DFT results

Crystal	Space group	Case	Functional	Volume per atom [Å³/atom]	experiment
Ga2AlN3	Cm, No. 8	Cm-ordered, unlike-pair fraction 44%	PBEsol	11	-
ordered Hg0.75Mg0.25Se0.5Te0.5	R3m, No. 160	-	r2SCAN	32	-
IrCoPbO6	P312, No. 149	-	r2SCAN	12	-
ScAgGa	P-6m2	-	revTPSS	18	-
Li6AsBi	P-6m2, No. 187	-	WC	19	-
TiReS3Se	R3m, No. 160	-	r²SCAN+rVV10	19	-
YSO	P1, No. 1	-	PBEsol	17	-
Fe2Pd5	C2/c, No. 15	uniaxially strained by -0.8% along [010]	MACE-MPA-0 (machine-learned potential)	15	-
ordered Cs0.4Na0.2Li0.4Br	P1, No. 1	uniaxially strained by -1.5% along [100]	PBEsol	32	-
4H hexagonal Ag	-	uniaxially strained by -2% along [0001]	EAM (force field)	17	unstrained Ag (P63/mmc): volume 18.04 Å³/atom (diffraction)
Rh3Zn	Imm2, No. 44	biaxial ε∥ = -1.5%, (100) plane	r2SCAN	13	-
Zr2N2Te	Immm, No. 71	-	PET-OMat-S (machine-learned potential)	20	-
Al5C3N	P63mc, No. 186	-	BEEF-vdW	11	volume 11.22 Å³/atom (diffraction)
Pt2NiAgCo8	P2/m, No. 10	uniaxially strained by +1% along [010]	PET-OMat-S (machine-learned potential)	12	-
double perovskite LiBa2O6I	-	-	SevenNet-l3i5 (machine-learned potential)	14	-
B3AlN4	Amm2	-	PBEsol	7	-